{"formula": "Ti2Co3Al3", "sg": "No. 115", "xc": "PET-OMat-S (machine-learned potential)", "remark": "without LO-TO splitting", "highest-frequency Γ mode without LO–TO splitting [1/cm]": 421}
{"formula": "L12 Pd3Fe", "sg": "Pm-3m", "xc": "GGA-PBE", "bulk modulus B0 [GPa]": 164, "experimental value": "bulk modulus = 188 GPa (atomically ordered cubic (Cu3Au type), single crystal, high-pressure single-crystal neutron diffraction)"}
{"formula": "In3GaSe3S", "sg": "No. 156", "xc": "SevenNet-0+D3(BJ) (machine-learned potential)", "lowest optical phonon frequency at Γ (imaginary shown as negative) [1/cm]": 19.01}
{"formula": "Fe8Co7Ni", "sg": "No. 123", "xc": "MACE-MPA-0 (machine-learned potential)", "atomic volume [Å³ per atom]": 11.7}
{"formula": "Ba2TaSnO6", "sg": "No. 123", "case": "+2.4% biaxial strain in the (100) plane", "xc": "GGA-PBEsol", "atomic volume [Å³ per atom]": 15.0}
{"formula": "Ca2H3NO6", "sg": "No. 189", "xc": "r²SCAN", "relative permittivity εr (electronic contribution, averaged over directions)": 2.832, "zero-frequency electronic refractive index (directional average)": 1.683, "signed birefringence (nε − nω)": -0.104}
{"formula": "HfZr3S8", "sg": "No. 121", "xc": "LDA", "mh* (harmonic average over directions) [m0]": 0.377}
{"formula": "t-ZrO2", "xc": "GGA-PBEsol", "lowest optical phonon frequency at Γ (imaginary shown as negative) [1/cm]": 117.5, "relative permittivity εr (electronic contribution, averaged over directions)": 5.594, "experimental value": "electronic permittivity = 4.9 (tetragonal, average over directions)"}
{"formula": "CsPt2Se3", "sg": "R-3m", "case": "-0.5% biaxial strain in the (0001) plane", "xc": "GGA-PBE", "average electron effective mass [m0]": 0.41}
{"formula": "Al3As2Sb", "sg": "No. 156", "case": "+1% biaxial strain in the (10-10) plane", "xc": "PBEsol+D3(BJ)", "mh* (harmonic average over directions) [m0]": 0.214}
{"formula": "VPt2Se4Te2", "sg": "No. 164", "case": "at 4 GPa", "xc": "PBE+D3(BJ)", "atomic volume [Å³ per atom]": 20.5}
{"formula": "Li2NdIn", "sg": "No. 225", "xc": "SCAN", "remark": "not the ground state; doubtful: the average over energy may be far from the value at the Fermi level itself, and can even change the other way", "density of states within about 0.2 eV of the Fermi energy [states/eV per atom]": 0.837, "average vF [10⁵ m/s]": 1.347, "spin polarization near EF [%]": 60.27}